Simulation summary

Experiment gives NiMn (Pm-3m) a volume of 13.23 Å³/atom (diffraction). Within SevenNet-0 (machine-learned potential), B2 NiMn (Pm-3m) is found to have a volume of 12.4 Å³ per atom.
Within GGA-PBE, In3Ni2 (#164) is found to have a resistivity times mean free path, ρλ (along c) of 19.51 10⁻¹⁶ Ω m².